MgRb2CsBr5 (Immm, No. 71) by DFT-LDA -> computed E_g^dir 3.480 eV
Al2Ca2O5 (Fmmm, No. 69), Ga-for-Al substitution (4-fold site), 1/8 substitution by PET-OMat-S (machine-learned potential) -> energy of substitution 2.83 eV
In2AuNi(10-10) slab (P-3m1, No. 164), 7.2 Å thick layer by BEEF-vdW -> vacuum work function 4.15 eV
Mo8Ta(110) slab (I4/mmm, No. 139), 13.3 Å thick layer by r²SCAN -> electronic DOS in a window of about ±0.2 eV centered on the Fermi energy 0.709 states/eV per atom
Mg12B23C (C2, No. 5), intermediate pair by GGA-PBEsol (remark: doubtful) -> energy of the pair relative to the two isolated defects -0.001 eV
GaP (P4_2/mnm, No. 136), N-for-P substitution, 1/16 substitution by GGA-PBEsol -> computed widest band gap in the vicinity of the Fermi level 0.908 eV, computed ε(lowest unoccupied) − ε(highest occupied) 0.908 eV; vs measured: undoped GaP (phase not stated): band gap = 2.24 eV (indirect, fundamental absorption edge)
NH4At(110) slab (P-43m, No. 215), 15.4 Å thick layer by r2SCAN+D3(BJ) -> γ_surf 0.21 J/m^2
NbZr4C4, (001) thin film, roughly 9 angstroms thick, using the ordered phase's crystallographic axes, outermost carbon atoms replaced by silicon by r²SCAN -> vacuum work function 4.49 eV
AuCu2La (Cmcm, No. 63) by HSEsol -> electronic DOS in a window of about ±0.4 eV centered on the Fermi energy 0.426 states/eV per atom, highest Γ-point phonon frequency of the simulation cell 176.3 cm⁻¹
AlAuClBr3, S-for-Br substitution (site 2 of 3) in a sheet, 1/18 substitution by HSEsol (remark: doubtful) -> IP 7.51 eV
TiWC2 (P31m, No. 157) by DFT-LDA (remark: doubtful: it includes the strain energy of another functional's geometry) -> enthalpy of formation 0.01 eV/atom
AlB3N2P2 (Cm), sheet, 2 layers by DFT-LDA (remark: doubtful) -> IP 5.55 eV
TlCaTeI (R3m, No. 160) by DFT-LDA -> average volume per atom 34.3 Å³/atom
RhNaSe2 (R3m, No. 160) by PET-OMat-S (machine-learned potential) -> Voigt–Reuss–Hill shear modulus 21.68 GPa, E_Hill 57.86 GPa, single-crystal elastic constant C11 100.5 GPa, single-crystal elastic constant C12 37.91 GPa, single-crystal elastic constant C13 37.32 GPa, single-crystal elastic constant C33 98.93 GPa
Cu4Ca2SiGe (P-3m1, No. 164) by HSE -> computed E_g 0.00 eV
Sc6Ge2PS3 (C2/m, No. 12), neutral vacant Ge site, 36-site supercell, all Δμ = 0 relative to the elemental phases by PET-OMAD-S (machine-learned potential) -> formation energy E_f 1.93 eV
Mg2Cu2HfSiO8 (C2/m) by HSE (remark: doubtful: it includes the strain energy of another functional's geometry) -> enthalpy of formation -2.29 eV/atom
CdZn3Se4 (Cm), Cu substituting for Cd, 1 in 4 by RS-DDH -> computed ε(lowest unoccupied) − ε(highest occupied) 0.000 eV
normal spinel SnMg2O4 (Fd-3m, No. 227) by PBEsol+D3(BJ) (remark: doubtful: it includes the strain energy of another functional's geometry) -> enthalpy of formation -2.38 eV/atom
VKS2O8 (R-3, No. 148), neutral native O interstitial, supercell of 36 atoms by PBEsol0 (remark: doubtful) -> computed widest band gap in the vicinity of the Fermi level 1.607 eV
GaIn6As2Sb5 (R3m, No. 160) by r²SCAN -> unit-cell parameter a 4.513 Å, unit cell dimension c 77.34 Å
CrTa2Se6 (C2/m, No. 12) by HSE -> computed E_g 0.00 eV
AlB2-type MnB2, In-for-Mn substitution, 1/8 substitution by LAK -> electronic DOS in a window of about ±0.4 eV centered on the Fermi energy 0.226 states/eV per atom, spin polarization P close to the Fermi level -20.75 %, total magnetic moment per cell 3.17 μ_B, max. atomic spin moment m_s 3.573 μ_B
β-TeO3 by MS0 -> computed E_g 1.92 eV; vs measured: band gap = 3.1 eV (reanalysis of a published diffuse reflectance spectrum)
CoNbP(100) slab (Pnma, No. 62), 9.1 Å thick layer by r²SCAN -> γ_surf 2.79 J/m^2
NiCo3(100) slab (Pmmn, No. 59), 4.0 Å thick layer by mBEEF -> net magnetization 1.55 μB/atom
Cd2Zn3S2Te3 (R3m), (11-20) surface, 4.2 Å film by GGA-PBEsol -> γ_surf 0.22 J/m^2
Mo8CP3 (P422, No. 89) by PET-OMat-S (machine-learned potential) -> bulk modulus B 237 GPa
HgMnK2Cl6(110) slab (P-1, No. 2), 3.6 Å thick layer by r²SCAN (remark: not the ground state) -> γ_surf 0.18 J/m^2
Ga7MgBa2 (P-4m2, No. 115), La-for-Ba substitution, 10% La-doped by HSE -> electronic DOS in a window of about ±0.4 eV centered on the Fermi energy 0.234 states/eV per atom
Cu6NiPt5 (Immm, No. 71), neutral vacant Pt site (site 3 of 3), supercell of 36 atoms by HSE -> electronic DOS in a window of about ±0.4 eV centered on the Fermi energy 0.467 states/eV per atom
Pd2Ta (Immm, No. 71), Bi-for-Ta substitution, 1/9 substitution by PET-OMAD-S (machine-learned potential) -> energy of substitution 1.57 eV